Calculated properties

Cs₂HgSiTe₄ (001) surface (C2/c) / r²SCAN+rVV10 / specific surface energy 0.21 J/m²
Ti₅HgB₈ (P6̄m2) / r2SCAN / mass density 6.25 g/cc / E_compound − E_competing phases 7 meV atom⁻¹ / cohesive energy per atom 6.21 eV/atom / density of states at the Fermi level 0.16 per eV per atom
Cu2Nb4O11 (Cc), temperature: 300 / Boltzmann equation in the hybrid HSE06 / orientationally averaged κ_ph at T = 300 K from the BTE with HSE06 force constants 2.21 W/(m K) / LTC in the most thermally resistive direction at 300 K from the phonon Boltzmann equation at the HSE06 level 1.66 W/(m K) / lattice thermal conductivity anisotropy ratio κ_max/κ_min at 300 K (BTE, HSE06) 1.62 / phonon ⟨Γ/ω⟩ at 300 K (HSE06, BTE) 3.06 % / relative weight of the Wigner coherence term in κ_lat at 300 K (BTE with the HSE06 hybrid functional) 35.29 %
ordered Rb₀.₅Na₀.₅InTe₂ (P4/mcc) / r²SCAN+rVV10 / volume per atom 33.2 Å^3/atom
Hf₇Cu₁₀ (Cmce) / r2SCAN / volume per atom 15.6 Å^3/atom
Hf₂ReB₂ (211) surface (P4/mbm) / r2SCAN / E_vac − E_F 4.06 eV
GaAlCl4 (Pnna) / HSE06 / calculated smallest direct band-gap energy E_g,dir 5.50 eV
Sr₂CoSbO₆ (P1̄) / r²SCAN+U / energy separation to the next conduction band at the CBM 0.07 eV / smallest energy separation to the next band among states near the valence band maximum 0.00 eV / hole effective mass in the lightest direction 1.05 m_0 / highest hole effective mass in any crystal direction 5.28 m_0 / energy separation between the VBM and the opposite-spin valence band edge 0.00 eV / splitting between the top two valence bands at the VBM 0.12 eV
Y₄Be₄Al₃Si (P6̄m2), spin-orbit: if heavy / isotropic Eliashberg theory in r²SCAN / superconducting transition temperature from isotropic Eliashberg theory 7.1 K
arsenic(III) telluride (P2₁/c), temperature: 300, bands: hse06, carriers: holes, doping: 19 / strained cells' levels (r²SCAN, without spin-orbit coupling) / hole deformation potential 2.6 eV
Mg2PdAgGeSb (Pmm2) / r²SCAN+rVV10 / mass density 6.24 g/cc / E_compound − E_competing phases 83 meV atom⁻¹ / cohesive energy per atom 3.35 eV/atom / density of states at the Fermi level 0.31 per eV per atom
Ge₃AsO₈ (Immm) / r²SCAN, from the Fermi surface / average unscreened plasma frequency 2.62 eV
FePd₄ (I4/m) / r2SCAN / shear modulus G 54 GPa / E-modulus 147 GPa
CaDyTe₂ (P4/mmm) / r2SCAN / formation energy from the elements -1.70 eV/atom
La₆BiS₇ (R3) / r2SCAN / formation energy from the elements -2.28 eV/atom
(NOF2)(BF4) (P1) / BSE on r²SCAN / O K-edge XLD 15.16 Mb / BSE core-exciton binding energy of the first O K-edge peak 7.2 eV
BaMgMo₃O₈ (P6₃mc), temperature: 300 / r²SCAN+U / κ_L along c at 300 K (r2SCAN+U, phonon BTE) 3.46 W/(m K)
aluminum oxide hydroxide (R3m) / r2SCAN / ion-clamped dielectric constant 2.79 / lowest optical phonon frequency at Γ 374 1/cm / ω_max(Γ) with LO–TO splitting 2951 1/cm / average frequency ω_avg of the polar lattice vibrations 516 1/cm
dolomite-type CaSn(BO₃)₂ / r2SCAN / mass density 4.17 g/cc / E_compound − E_competing phases -16 meV atom⁻¹ / cohesive energy per atom 6.11 eV/atom; vs observed: density 4.2 g/cm³ (nordenskiöldine)
Li₂ZnTe₂ (010) surface (Fdd2) / r²SCAN+rVV10 / specific surface energy 0.37 J/m²
monoclinic digallium trisulfide (Cc) / r²SCAN+rVV10 / incompressibility 42 GPa; vs observed: bulk modulus 47 GPa (powder, high-pressure X-ray diffraction)
Ti₄TaN₅ (I4/m) / r2SCAN / resistivity ρ at 300 K 23.7 μΩ-cm
KAg (Pm3̄m) / r2SCAN / calculated band gap E_g 0.00 eV
Na₆Cu₃Ti₂GeO₁₂ (Pc) / r²SCAN+U / formation energy from the elements -1.95 eV/atom